LaNi2Ge2 [I4/mmm]; DFT (PBEsol); resistivity times mean free path, ρλ (along c) 9.502 10⁻¹⁶ Ω m²
MgLu2S4 [I-42d]; DFT (PBEsol); volume 19 Å³ per atom; vs experiment: MgLu2S4 (Fd-3m): volume = 23.44 Å³/atom (diffraction)